GGA-PBE gives trigonal ScIn2GaN4 (scandium indium gallium nitride) [P3m1, no. 156] (+2.4% equibiaxial strain in (0001)) a hole mass (harmonic mean over directions) of 0.386 m_e, an energy relative to the unstrained cell of 12.08 meV/atom and a mean in-plane stress, positive in tension of 5.438 GPa.

r²SCAN+rVV10 gives MoReS2Te2 [Pm] (at 4 GPa) a calculated band gap of 0.00 eV.

GGA-PBEsol predicts that orthorhombic Sn2HfGeO8 [Pmmm, no. 47] has a longest distance from Ge to its first shell of neighbours of 1.982 Å.

GGA-PBE predicts that Cd4S2SeTe [R3m] has a formation energy of -0.56 eV/atom.

GGA-PBE predicts that hexagonal intermetallic Sr2Pd5Cd5 [P-6m2, no. 187] (+2.4% (0001) biaxial strain, out-of-plane dimension fixed) has a calculated band gap of 0.00 eV.

SevenNet-l3i5 (machine-learned potential) predicts that orthorhombic intermetallic PtCo4Al7 [Pmmm, no. 47] has a formation energy of -0.49 eV/atom.

GGA-PBEsol gives trigonal NbSiC2 [P3m1, no. 156] a lowest optical phonon at the zone centre (negative if imaginary) of 143.0 cm⁻¹.

GW (G0W0@LDA) gives cubic ZrO2 [Fm-3m] a calculated smallest direct gap of 5.489 eV. As measured, ZrO2 (monoclinic, P21/c) has a smallest direct gap of 5.3 eV (electron energy loss spectroscopy).

r²SCAN gives tetragonal MgIn2O4 (magnesium indium oxide) [I4/mmm, no. 139] a formation energy of -1.74 eV/atom.

GGA-PBEsol predicts that orthorhombic PdCoGe2 (palladium cobalt germanide) [Pmm2, no. 25] has a volume of 13.8 Å³/atom.

PBE+D3(BJ) gives rhombohedral intermetallic Li4Ag2ZnSn [R3m, no. 160] (remark: doubtful: it includes the strain energy of another functional's geometry) a formation energy of -0.33 eV/atom.

r²SCAN predicts that a 2D sheet of H2ZnO2 (biaxial in-plane strain ε = +2%) has an ionization energy of 4.25 eV.

GGA-PBE predicts that Li2O [Fm-3m] (+1% biaxial strain in the (111) plane) has an energy relative to the unstrained cell of 0.858 meV/atom and a mean in-plane stress, positive in tension of 1.622 GPa.

GGA-PBE predicts that tetragonal ordered Cd0.2Zn0.8Te [I-4m2, no. 119] (uniaxial [001] strain of +0.5%) has a mean electron effective mass of 0.09 m_e.

r²SCAN gives MnP-type IrSi [Pnma] a formation energy of -0.73 eV/atom. Experiment gives it a formation enthalpy of -129 kJ/mol.

r²SCAN gives TiSiS4 [P2] a mean electron effective mass of 1.04 m_e.

GGA-PBEsol gives trigonal Si3Ge2Sn [P3m1, no. 156] (uniaxial [1-100] strain of +2.25%) a lattice constant a of 4.091 Å, a lattice constant c of 19.70 Å, a density of 4.111 g/cm³, a mean distance to the nearest neighbour of 2.434 Å, a shortest distance from Ge to its first shell of neighbours of 2.397 Å and a longest distance from Ge to its first shell of neighbours of 2.644 Å.

GGA-PBE predicts that Ga2AlAs2Sb [Cm] (-2.25% uniaxial strain along [001]) has an energy relative to the unstrained cell of 2.808 meV/atom and a uniaxial stress, positive in tension of -1.436 GPa.

GGA-PBE predicts that a 2D sheet of ordered Ge0.5Sn0.5I2 (biaxial in-plane strain ε = -0.75%) has an electron affinity of 3.89 eV.

Tersoff (force field) gives wurtzite GaN [P63mc] (+1% uniaxial strain along [11-20]) an energy relative to the unstrained cell of 0.920 meV/atom and a uniaxial stress, positive in tension of 2.623 GPa.

optB88-vdW predicts that NbP [I41md] (at 5 GPa) has a volume of 15.8 Å³/atom.

r²SCAN+rVV10 gives NbVO4 [Pmn21] (+2.25% uniaxial strain along [010], other dimensions held) a calculated band gap of 0.00 eV.

PBE+D3(BJ) gives monoclinic SnHfS2Se2 [P2/m, no. 10] (+0.5% equibiaxial strain in (100)) a longest distance from Hf to its first shell of neighbours of 2.725 Å and a strain normal to the (100) plane of -0.449 %.

HSE06@PBE predicts that α-SnCN2H5I3 [Amm2, no. 38] (uniaxial [010] strain of -1.5%) has a calculated band gap of 1.25 eV.